Calculated properties

Pb2Sn3HgS6 (lead tin mercury sulfide) (#8) by vdW-DF2 → calculated E_g (direct) 1.003 eV
CsCl-type MnPd, under biaxial strain of +1.2% in the (001) plane by r²SCAN (remark: not the ground state) → mass density 8.966 g/cm³, ⟨d_NN⟩ 2.689 Å, shortest Pd–neighbor distance in the first coordination shell 2.689 Å, longest Pd–X distance (X = first-shell neighbor) 2.689 Å, out-of-plane strain ε_⊥ for the (001) orientation -3.058 %
ScNi5 intermetallic (#65) by r²SCAN → magnetic moment 0.34 μ_B/atom
Al1 Cu1 S1 Se1 (#9) by r²SCAN → CBM effective mass 0.19 mₑ
HfAu2Al (Fm-3m) by HISS → calculated E_gap 0.00 eV
CsInI2 (cesium indium iodide) (#166) by r²SCAN → E_f -1.24 eV atom⁻¹
Bi1 Sb3 Te6 (#8) by rVV10 → E_f -0.13 eV atom⁻¹
TaTiC2 (Pmmn) by PBEsol → cell volume per atom 10.5 Å^3/atom
NbVW2 intermetallic (#225) by PBEsol → c44 61.36 GPa, Drude plasma energy ħω_p averaged over directions 7.744 eV, direction-averaged resistivity scaling figure of merit (ρ_0λ) 6.680 10⁻¹⁶ Ω m², isotropic Poisson ratio (VRH) 0.361, v_L (polycrystal) 5.078 km/s, polycrystalline transverse sound velocity 2.365 km/s
indium sulfide (In2S3) (#167), under biaxial strain of -2% in the (11-20) plane by mBJ → calculated E_gap 1.88 eV [observed: unstrained In2S3 (I41/amd): band gap = 2.1 eV]
TiTaMg2 intermetallic (#123), in the unit cell of TiTaIn2 by PBEsol+SOC → DOS within ~0.2 eV of E_F 0.925 states/eV per atom, maximum site-projected spin moment 0.665 Bohr magnetons, magnitude of the largest atomic orbital magnetic moment 0.013 Bohr magnetons
Ti2MoCu6 intermetallic (#191) by PBEsol → intrinsic resistivity at 300 K 19.4 uOhm cm
w-boron nitride by QSGW → calculated E_gap 7.25 eV [observed: BN (phase not stated): band gap = 5.8 eV (298 K)]
ilmenite-type lithium niobate (#148), under biaxial strain of +2% in the (11-20) plane by M06-SX → calculated E_g (direct) 6.177 eV [observed: unstrained LiNbO3 (R3c): smallest direct gap = 4.12 eV (optical absorption)]
AlGaTe3 (aluminum gallium telluride) (#9) by r²SCAN → cell volume per atom 32.5 Å^3/atom
Ba2PI (R3m) by PBEsol → calculated E_gap 1.30 eV
Ag2 Br2 Cl4 In1 Li1 (#1) by PBEsol → polycrystalline shear modulus in the Voigt-Reuss-Hill approximation 6.73 GPa, polycrystalline Young's modulus (Hill) 18.50 GPa, isotropic Poisson ratio (VRH) 0.373, v_L (polycrystal) 2.771 km/s, polycrystalline transverse sound velocity 1.245 km/s
SnWPt2S4Se4 (C2/m) by r²SCAN → DOS within ~0.4 eV of E_F 0.276 states/eV per atom
Cd1 K1 Na1 S4 Sn1 (#82) by r²SCAN (remark: without LO-TO splitting) → highest-frequency Γ mode without LO–TO splitting 356 cm^-1
MgRh2NiC (P4/mmm), -2.4% biaxial strain in the (110) plane, other dimensions held by HSE06 → DOS within ~0.2 eV of E_F 0.073 states/eV per atom, strain energy per atom 22.80 meV per atom, average in-plane stress (tensile positive) -13.31 GPa
Al2 Ga1 N2 Sb1 (#119) by HSE06 → calculated E_gap 0.00 eV
Cd4SeS3 (P-43m) by Stillinger-Weber (force field) → cell volume per atom 25.5 Å^3/atom
In2Ga3P4As (R3m) by PBEsol (remark: without LO-TO splitting) → highest-frequency Γ mode without LO–TO splitting 362 cm^-1
Br3 Cl1 Cs1 Ge1 Rb1 (#107) by PET-MAD-S 1.6 (machine-learned potential) → cell volume per atom 37.2 Å^3/atom